Calculated properties

When WTa (space group R3, No. 146) is calculated with EAM (force field), the volume is 17.4 Å³/atom. We ran vdW-DF on GaAlAu4Y6 (space group I4/mmm, No. 139) (remark: doubtful: it includes the strain energy of another functional's geometry) and found that its energy of mixing from Y3Au2Al and Y3Au2Ga in the P4/mmm structure is 2.689 meV/atom. When Te on the I site (site 3 of 6) in magnesium iodide (space group P3m1, No. 156) (sublattice concentration 1/24) is calculated with SCAN+rVV10, the net spin moment of the cell is 1 μB and the largest spin moment on one atom is 0.412 μB. We ran B3PW91 on Mo on the Ti site in titanium trisulfide (space group P2_1/m, No. 11) (sublattice concentration 1/8) and found that its calculated widest gap near the Fermi level is 1.207 eV and its calculated gap between filled and empty levels is 1.207 eV. When undoped TiS3 (P21/m) is measured, the band gap is 1.3 eV. When β-Cu2V2O7 (space group C2/c) is calculated with OFR2 (remark: not the ground state), the largest spin moment on one atom is 0.612 μB. When Cu2V2O7 (Fdd2) is measured, the ordered moment is 0.84 μB (for Cu, 5 K, neutron powder diffraction). We ran r2SCAN on a neutral missing O atom in iridium trioxide (space group R-3c, No. 167) (32-atom supercell) and found that its mean outward shift of the defect site's first shell of neighbours is 0.092 Å and its largest shift of a host atom is 0.123 Å. We ran TASK on N substituting for O (site 2 of 2) in CuAsO4 (space group C2/c) (6.25% N) and found that its net spin moment of the cell is 0.997 μB and its largest spin moment on one atom is 0.794 μB. We ran HSE06 on a neutral missing Ta atom in Cr2WTa (space group P4/mmm, No. 123) (32 atoms per supercell, pure elements as reference) (remark: doubtful: it includes the strain energy of another functional's geometry) and found that its defect formation energy is 5.49 eV. When a nanosheet of silver(II) hexafluoroantimonate (space group P-1, No. 2) (2L) is calculated with r²SCAN+D3(BJ), the calculated band gap is 0.00 eV. When NiNb2 (space group C2/m, No. 12) is calculated with optPBE-vdW, the volume is 15.7 Å³/atom. We ran PBEsol on the ordered PbSe0.5Te0.5 (100) surface (space group I4_1/amd, No. 141) (6.3 Å thick film) and found that its calculated band gap is 0.97 eV. Experimentally, bulk PbSe0.5Te0.5 (alloy, Fm-3m) has a band gap of 0.3 eV (300 K, optical gap). We ran PET-OMAD-S (machine-learned potential) on a neutral Mo vacancy in ZrWMo2S8 (space group P-6m2) (36-atom cell, from the pure elements) (remark: doubtful: it includes the strain energy of another functional's geometry) and found that its defect formation energy is 6.36 eV. When PbCdCs2 (space group Cmcm, No. 63) is calculated with LDA (remark: doubtful: it includes the strain energy of another functional's geometry), the energy of formation is -0.22 eV/atom. When AlAu4Pd (space group Amm2, No. 38) is calculated with r2SCAN, the density of states within about 0.2 eV of the Fermi level is 0.328 states/eV per atom. When Sn7LiRh4 (space group P1, No. 1) (middle impurity pair) is calculated with r2SCAN, the shortest distance between the two Li atoms is 3.610 Å. When Cs2SiH6 (space group Fm-3m, No. 225) is calculated with PET-MAD-S 1.6 (machine-learned potential) (remark: without LO-TO splitting), the top optical phonon is 1828 cm-1. When Cr2GdSi2 (space group I4/mmm, No. 139) is calculated with PBEsol, the lattice constant a is 3.808 Å, the lattice constant c is 10.68 Å, the density is 6.810 g/cm³, the mean distance to the nearest neighbour is 2.499 Å and the shortest distance between two atoms is 2.383 Å. When the Ir5Ti (100) surface (space group Cmmm, No. 65) (7.6 Å thick film) is calculated with HSE06, the density of states within about 0.2 eV of the Fermi level is 0.786 states/eV per atom. We ran PBEsol on Bi on the Cu site (site 1 of 2) in kesterite-type copper zinc tin sulfide (sublattice concentration 1/10) and found that its substitution energy is 2.62 eV. When Al4Co6MoTi (space group I4/mmm, No. 139) is calculated with BEEF-vdW, the density of states within about 0.4 eV of the Fermi level is 0.671 states/eV per atom. When the Al2GaP2Sb (100) surface (space group I-4m2, No. 119) (10.0 Å thick film) is calculated with HLE16, the ionization energy is 6.08 eV. When a neutral missing N atom (site 4 of 7) in Al3Sc3YN7 (space group Cm, No. 8) (42-atom supercell) is calculated with TASK (remark: doubtful), the calculated widest gap near the Fermi level is 0.656 eV. When the (10-10) surface of Y2RuFe3 (space group P63/mmc) (13.1 Å film) is calculated with HSE06, the calculated band gap is 0.00 eV. When a sheet of Te2As2Se is calculated with r2SCAN, the electron affinity is 4.11 eV.